r²SCAN run on Ti6Ga2Al [#189] finished: Ti 3d orbital occupancy per atom = 2.9, occupied Ti 3d band centre relative to E_F = -1.22 eV, Ga 4s orbital occupancy per atom = 1.2, occupied Ga 4s band centre relative to E_F = -6.62 eV, Ga 4p orbital occupancy per atom = 2.6, occupied Ga 4p band centre relative to E_F = -2.32 eV
r²SCAN run on zinc diselenite [#15] finished: ΔE(VB1–VB2) = 0.04 eV
r2SCAN+rVV10 run on CsRbPdBr4 [#47] finished: electron effective mass along [010] = 0.61 mₑ, c-axis electron effective mass = 0.81 mₑ, electron effective mass m_e* along the a direction = 14 mₑ
r²SCAN run on Ba2CuO2Cl [R-3m] finished: ΔE(VB1–VB2) = 0.01 eV
r²SCAN run on FePt3 [#194] finished: formation energy from the elements = -0.25 eV/atom; vs experiment: FePt3 (Pm-3m): formation enthalpy -82.78 kJ/mol (high-temperature direct synthesis calorimetry)
HSE06 run on LiBaLaTe3 [Cmcm] finished: computed minimum vertical gap between the valence and conduction bands = 1.94 eV, computed band gap including spin-orbit coupling = 1.47 eV, computed minimum vertical band gap in the presence of SOC = 1.80 eV
HSE06 run on PuHS [P-6m2] finished: computed minimum vertical gap between the valence and conduction bands = 1.09 eV
r2SCAN+rVV10 run on C8H16N4S2 [#15] finished: E_above_hull = 175 meV/atom, cohesive energy = 4.25 eV/atom, density ρ = 1.42 g/cm^3
r²SCAN run on Ba2PtAu3Sn4 [#115] finished: Sn 5s orbital occupancy per atom = 1.6, occupied Sn 5s band centre relative to E_F = -7.36 eV, Sn 5p orbital occupancy per atom = 3.1, occupied Sn 5p band centre relative to E_F = -2.96 eV
r2SCAN+rVV10 run on C6H20N6O8Pt [#2] finished: formation energy from the elements = -0.33 eV/atom
r2SCAN+U run on SrCuZn2F8 [#65] finished: mean net atomic charge of Sr from Bader analysis = 1.72 e, mean net atomic charge of Cu from Bader analysis = 1.46 e, mean net atomic charge of Zn from Bader analysis = 1.52 e, mean net atomic charge of F from Bader analysis = -0.78 e
r2SCAN+rVV10 run on Rb3FeS3 [P21/c] finished: mean net atomic charge of Rb from Bader analysis = 0.80 e, mean net atomic charge of Fe from Bader analysis = 1.17 e, mean net atomic charge of S from Bader analysis = -1.19 e